DFT results

Compound & Space group & Functional & Computed band gap [eV] & observed \\
\hline
GaAlO3 & Pna2_1 & HSE06 & 5.3 & GaAlO3 (alloy, R-3c): band gap 6.45 eV (film, XPS energy-loss onset) \\
NaNbO3 & Pc & DD-r2SCANH with spin-orbit coupling & 4.8 & NaNbO3 (Pbcm): band gap 3.4 eV (approximate typical value) \\
Sr2NiZn2As3 & P6_3/mmc & r²SCAN & 0.0 & - \\
WMoSe4 & Pmma & HSE06 & 1.4 & Mo0.5W0.5Se2 (monolayer, P63/mmc): optical gap 1.65 eV (monolayer, 12 K, photoluminescence) \\